First-principles data

Compound & Space group & Method & Remark & Result & experiment \\
\hline
PbTcO3 & Fd-3m & DFT-r2SCAN & - & real part of the relative permittivity at 633 nm 3.4; imaginary part of the dielectric function at 633 nm 4.2 & - \\
BaPdGe2 & Pmmn & DFT-r2SCAN & - & shear modulus of elasticity 21.0 GPa; Young's modulus of elasticity 56.4 GPa; ν 0.34; volumetric mass density 6.66 g/cm³; K 57.0 GPa; universal anisotropy index A^U 5.2 & - \\
Ca$_2$LaZn$_4$Si$_4$ & Immm & DFT-r2SCAN & - & E$_{form}$ -0.50 eV/atom & - \\
C$_7$H$_{10}$N$_2$O$_2$ & P$\bar{1}$ & r2SCAN+rVV10 & - & mean atomic volume 8.8 Å³/atom & volume 9.08 Å³/atom (diffraction) \\
Fe$_6$ZnP$_4$ & Amm2 & DFT-r2SCAN & metallic, and in good metals electrons carry most of the heat & K/μ 1.70; speed of longitudinal sound waves 5.71 km s⁻¹; S-wave velocity V$_S$ 3.28 km s⁻¹; mean sound speed 3.64 km s⁻¹; characteristic Debye temperature Θ 476 K; κ$_L$,min 1.3 W/(m·K) & - \\
Na2Pd3Si & R-3m & DFT-r2SCAN & - & mean atomic volume 16.8 Å³/atom & - \\
MgCuAuAl & F$\bar{4}$3m & DFT-r2SCAN & - & d$_{NN}$(Cu–Al) 2.71 Å; d$_{NN}$(Mg–Au) 2.71 Å; d$_{NN}$(Mg–Cu) 2.71 Å & - \\
Ni$_3$Sb$_2$S$_2$ & I2$_1$3 & DFT-r2SCAN & - & E$_{form}$ -0.33 eV/atom & - \\